First-principles data

| crystal | symmetry | case | method | remark | result | lab value |
|---|---|---|---|---|---|---|
| RuO2 (ruthenium oxide) | P4_2/mnm | - | DFT-PBEsol | - | density of electronic states g(E) within roughly 0.2 eV on either side of the Fermi level 0.563 states/eV per atom | - |
| SnGeSeS | Pm | - | r2SCAN+rVV10 | - | volume per atom 24.1 Å^3/atom | - |
| CsAgF3 | I4/mcm | potassium replacing cesium, site fraction 1/6 | BLYP | doubtful: it includes the strain energy of another functional's geometry | substitution energy E_sub 0.22 eV | - |
| PtCu | P4mm | (110) facet, thickness t = 7.7 Å | DFT (LDA) | - | E_vac − EF 5.61 eV | - |
| NbHf2VO8 | C222 | - | DFT-PBEsol | - | V–neighbour distance averaged over the 6 closest atoms 2.012 Å | - |
| ordered Ge0.5Si2.5N4 | I-4 | carbon replacing nitrogen (next to 1 Ge and 2 Si), site fraction 1/16 | DFT-PBEsol | - | net spin magnetic moment per cell 1 μB; maximum site-projected spin moment 0.347 μB | - |
| Mg4SSeTe2 | Pmm2 | - | DFT-PBEsol | - | formation energy -1.03 eV atom⁻¹ | - |
| beta-gallia | C2/m | (100) facet, thickness t = 17.9 Å | HSE06@PBE | - | E_vac − E_CBM 4.43 eV | electron affinity 4 eV (single crystal, (100) face, photoemission spectroscopy) |
| Cd5HgS3Te2Se | Pm | - | PBE+rVV10L | doubtful: it includes the strain energy of another functional's geometry | formation energy -0.45 eV atom⁻¹ | - |
| trigonal elemental selenium | P3_221 | at a (0001) biaxial strain of +1.6% | DFT (LDA) | - | calculated max. energy gap near EF 0.509 eV; calculated E_LUMO − E_HOMO 0.509 eV | unstrained Se (P3121): band gap 1.74 eV |
| ZrPtS2Se2 | Pm | sheet, 1 layer | PBE0@PBE | - | calculated band-gap energy 2.06 eV | - |
| TaW2N3 | R32 | - | WC | doubtful: it includes the strain energy of another functional's geometry | formation energy -0.63 eV atom⁻¹ | - |
| PtS2 (platinum disulphide) | P-3m1 | chlorine replacing sulfur, -0.8% (0001) epitaxial strain, dopant fraction 1/18 | PBE+D3(BJ) | doubtful | net spin magnetic moment per cell 0.455 μB; maximum site-projected spin moment 0.054 μB | - |
| ordered Sn0.5Ge0.5Se | Pmc2_1 | neutral germanium-on-tin antisite defect, periodic cell with 32 atoms | DFT-r2SCAN | - | calculated max. energy gap near EF 1.019 eV; calculated E_LUMO − E_HOMO 1.019 eV | - |
| In3GaTe2SeS | Cm | - | r2SCAN+D3(BJ) | - | volume per atom 30.7 Å^3/atom | - |
| HfWC | P3m1 | - | DFT-PBEsol | - | formation energy -0.47 eV atom⁻¹ | - |